{"formula": "Fe2MnSi", "sg": "Fm-3m", "xc": "r²SCAN+D4", "remark": "in its own antiferromagnetic order", "net magnetization [μ_B/atom]": 0.0, "experimental value": "saturation moment per atom = 0.65 μB (magnetization)"}
{"formula": "orthorhombic BaSn2S5", "sg": "#56", "xc": "rev-vdW-DF2", "a-axis lattice constant [angstrom]": 6.713, "unit cell dimension b [angstrom]": 10.720, "cell length c [angstrom]": 11.281, "experimental value": "a = 6.674, b = 10.607, c = 11.394 Å (293 K, diffraction, on the paper's own axes)"}
{"formula": "CdTe", "xc": "vdW-DF3-opt2", "bulk modulus [GPa]": 39, "experimental value": "bulk modulus = 42 GPa (cubic ZnS type, mean cation polyhedral modulus, equals crystal's by symmetry)"}
{"formula": "orthorhombic EuCdGeSe4", "sg": "#40", "xc": "DFT-r2SCAN", "atomic volume [Å³ per atom]": 27}
{"formula": "AlB2-type ZrB2", "sg": "#191", "xc": "r²SCANh", "a-axis lattice constant [angstrom]": 3.164, "cell length c [angstrom]": 3.543, "experimental value": "a = 3.17 Å (AlB2 type)"}
{"formula": "lawrencite (FeCl2)", "xc": "HSEsol", "ΔEf [eV/atom]": -1.3, "experimental value": "formation enthalpy = -341.3 kJ/mol (298.15 K, critical evaluation of calorimetric measurements)"}
{"formula": "chalcocyanite (CuSO4)", "xc": "DFT-PBE", "calculated direct gap Eg^dir [eV]": 0.60}
{"formula": "cubic perovskite TlMnCl3", "sg": "Pm-3m", "xc": "r²SCAN, corrected for spin-orbit coupling", "ΔEf [eV/atom]": -1.4}
{"formula": "monoclinic CsSbSe2", "sg": "#14", "xc": "B3LYP", "calculated electronic band gap [eV]": 2.3}
{"formula": "V2AlC MAX phase", "xc": "MS2", "c33 [GPa]": 340, "c44 [GPa]": 160, "c66 [GPa]": 133}
{"formula": "spinel CoCr2O4", "sg": "#227", "xc": "r²SCAN+D4", "spin moment of cobalt [μ_B]": 2.38, "spin moment of chromium [μ_B]": 2.41}
{"formula": "m-LaVO4", "case": "r2SCAN-optimized structure", "xc": "r²SCAN0", "calculated electronic band gap [eV]": 6.2, "experimental value": "optical gap = 3.4 eV (roughly, from a Tauc plot that assumes an indirect gap, at room temperature, by diffuse reflectance, on a polycrystal)"}
{"formula": "tetragonal La2O2Te", "sg": "#139", "xc": "HSE06, corrected for spin-orbit coupling", "ΔEf [eV/atom]": -3.2}
{"formula": "monoclinic La2O2(SO4)", "sg": "#15", "xc": "HSE06+D3", "calculated electronic band gap [eV]": 6.9, "experimental value": "band gap = 5.3 eV (monoclinic)"}
{"formula": "L21-Ni2TiAl", "xc": "r²SCAN+rVV10", "net magnetization [μ_B/atom]": 0.0}
{"formula": "rhombohedral KBO2", "sg": "#167", "xc": "DFT-r2SCAN", "cohesive energy E_coh [eV/atom]": 5.63}
{"formula": "spinel FeCr2S4", "sg": "#227", "xc": "rVV10", "atomic volume [Å³ per atom]": 18, "experimental value": "volume = 17.85 Å³/atom (diffraction)"}
{"formula": "monoclinic CaCuP2O7", "sg": "#14", "xc": "PBE0", "high-frequency relative permittivity": 2.79}
{"formula": "scheelite-type NaIO4", "sg": "I41/a", "xc": "HSE06+D3", "high-frequency relative permittivity": 2.85}
{"formula": "orthorhombic CaGa2O4", "sg": "#33", "xc": "r²SCAN0", "calculated electronic band gap [eV]": 6.1}
{"formula": "SrSeO4", "sg": "P21/c", "case": "on the r2SCAN structure", "xc": "B3LYP", "calculated direct gap Eg^dir [eV]": 6.19}
{"formula": "CsYHgSe3", "sg": "Cmcm", "xc": "HSEsol", "ΔEf [eV/atom]": -1.4}
{"formula": "rhombohedral TiF3", "xc": "r²SCAN0", "a-axis lattice constant [angstrom]": 5.367, "cell length c [angstrom]": 13.727, "experimental value": "a = 5.426, c = 13.634 Å (VF3 type)"}
{"formula": "Cs2TlAgBr6", "sg": "Fm-3m", "xc": "DFT-r2SCAN", "ΔEf [eV/atom]": -1.2}